Computed values

Q: What does LDA give for Au4InGa [C2, No. 5]?
A: The density of electronic states g(E) within roughly 0.2 eV on either side of the Fermi level is 0.292 states/eV per atom.

Task: estimate the GGA-PBEsol result for NaLiTaNbO6 [R3].
Answer: theoretical band gap 3.2 eV

Task: estimate the GGA-PBEsol result for HZO [P-4m2, No. 115] (under biaxial strain of -0.8% in the (110) plane) (remark: without LO-TO splitting).
Answer: maximum zone-center phonon frequency (no LO-TO splitting) 666 cm^-1

Task: estimate the GGA-PBE result for Pb4SeS3 [Pm-3m] (+1.2% biaxial strain in the (001) plane).
Answer: volume 28 Å3/atom

Task: estimate the GGA-PBEsol result for Zn2SeTe [P2, No. 3].
Answer: volume 23 Å3/atom

Q: What does GGA-PBE give for Fe2AlB2 [Cmmm, No. 65]?
A: The density of electronic states g(E) within roughly 0.2 eV on either side of the Fermi level is 0.342 states/eV per atom, the spin polarization near the Fermi level is -5.10 % and the maximum site-projected spin moment is 1.620 μB.
Experiment gives it an ordered moment of 1.19 μB (powder, for Fe, 2 K, saturation magnetization per Fe atom).

Q: What does LDA give for 1T-platinum diselenide (under 0.5 GPa pressure)?
A: The volume is 19 Å3/atom.
In experiments on PtSe2 (P-3m1) at ambient pressure, the volume is 20.18 Å³/atom (diffraction).

Task: estimate the revPBE result for half-Heusler MnNiSb.
Answer: density of electronic states g(E) within roughly 0.2 eV on either side of the Fermi level 0.288 states/eV per atom, Fermi-surface average of vF 7.295 10⁵ m/s, spin polarization near the Fermi level 74.08 % and maximum site-projected spin moment 3.744 μB
Experimentally, MnNiSb (F-43m) has an ordered moment of 3.85 μB (for Mn, XMCD sum rules).

Task: estimate the LDA result for Hf6BiSb [P-6m2, No. 187] (remark: doubtful: it includes the strain energy of another functional's geometry).
Answer: E_form -0.2 eV atom⁻¹

Q: What does GGA-PBE give for Li2HfMoO6 [C2, No. 5] (remark: without LO-TO splitting)?
A: The maximum zone-center phonon frequency (no LO-TO splitting) is 737 cm^-1.

Task: estimate the PET-OMAD-S (machine-learned potential) result for W2MoSi6 [C222, No. 21] (under uniaxial strain of +1.5% in the [100] direction).
Answer: volume 13 Å3/atom

Task: estimate the GGA-PBEsol result for MoNbRe2 [C2/m].
Answer: volume 15 Å3/atom

Task: estimate the PBE+U result for Sr2CrReO6 [Fm-3m] (remark: doubtful).
Answer: total magnetic moment per atom 0.1 Bohr magnetons per atom
In experiments on Sr2CrReO6 (Fm-3m), the saturation moment per atom is 0.129 μB (film, magnetometry).

Task: estimate the LDA result for InGaP2 [P3m1, No. 156].
Answer: volume 22 Å3/atom

Q: What does GGA-PBEsol give for Zr3Si3N8 [C2, No. 5] (under 4 GPa pressure)?
A: The volume is 11 Å3/atom.

Q: What does PBE+D3(BJ) give for NbWS2Se2 [P3m1, No. 156] (under biaxial strain of -1.6% in the (0001) plane)?
A: The density of electronic states g(E) within roughly 0.2 eV on either side of the Fermi level is 0.455 states/eV per atom, the strain energy is 7.863 meV/atom and the average in-plane stress (σxx + σyy)/2 (tensile > 0) is -4.038 GPa.